At the PET-OMAD-S (machine-learned potential) level, WSe3 in P4/mbm (remark: without LO-TO splitting) shows a top zone-centre optical mode of 346 cm^-1.
According to r²SCAN, In6P2As3Sb in P3m1 (+3% biaxial strain in the (0001) plane, other dimensions held) has an avg. NN distance rNN of 2.831 Å, a minimum first-shell coordination distance d_min of Sb of 3.145 Å and a d_max from Sb to its first coordination shell of 3.199 Å.
At the GFN1-xTB (tight binding) level, HfSi5N8 in I-4 shows an elastic stiffness c33 of 246.5 GPa and an elastic stiffness c44 of 80.96 GPa.
At the rigid-ion Morse (force field) level, ordered Mg0.5Zn0.5O in P3m1 shows a volume per atom of 11.8 Å³ per atom.
Measurements on unstrained AlN (4-coordinated, P63mc) find a bulk modulus of 194 GPa. At the r²SCAN level, cubic zinc-blende AlN (on the lattice of GaN) shows an incompressibility of 145 GPa.
At the LDA level, ordered Ga0.5Al0.5BN2 in P3m1 shows a calculated bandgap of 0.00 eV.
In the lab, Cu2MnSnS4 (I-42m) shows an ordered moment of 4.28 μB (single crystal, for Mn, 2 K, single-crystal neutron diffraction). At the GGA-PBEsol level, stannite Cu2MnSnS4 in I-42m shows an electronic density of states near the Fermi level (within about 0.2 eV) of 0.151 states/eV per atom, a spin polarization near the Fermi level of 21.04 % and a maximum atom-resolved spin moment of 3.988 Bohr magnetons.
At the MACE-MPA-0 (machine-learned potential) level, ordered Mg0.5Zn0.5SnO3 in R3 (+0.75% biaxial strain in the (0001) plane) shows an E_strained − E_unstrained of 1.346 meV atom⁻¹ and a half-trace of the in-plane stress tensor (compression negative) of 2.420 GPa.
At the GGA-PBE level, Pr3PdNi4Si in Imma shows a volume per atom of 18.5 Å³ per atom.
According to PET-OMat-S (machine-learned potential), PtCoSi2 in Pmc21 (+2.4% uniaxial strain along [100]) has an E_strained − E_unstrained of 2.241 meV atom⁻¹ and a uniaxial tensile stress (negative in compression) of 2.360 GPa.
At the HSE06@PBE level, InAlO3 in P63/mmc (+2% biaxial strain in the (0001) plane) shows a calculated bandgap of 3.80 eV.
At the GGA-PBEsol level, NaIF2 in R-3m shows a volume per atom of 22.4 Å³ per atom.
At the GGA-PBEsol level, Na2YBiSb in P4/nmm shows an E_form of -0.25 eV/atom.
According to GGA-PBE, AgAsPCl in Pm (at 1.5 GPa) has an a-axis lattice constant of 4.033 Å, a unit-cell parameter b of 3.663 Å, a c of 11.33 Å, a ρ_calc of 5.021 g/cm^3, an avg. NN distance rNN of 2.478 Å and an average distance from the As site to the atoms in its nearest-neighbour shell of 2.852 Å.
According to PBE+D3(BJ), MoTe4Br in P-1 (at 2 GPa) (remark: doubtful) has a me* of 0.28 m0.
At the r²SCAN level, B2 ScRu shows an electronic density of states near the Fermi level (within about 0.2 eV) of 0.804 states/eV per atom and a Fermi-surface average of vF of 5.853 10⁵ m/s.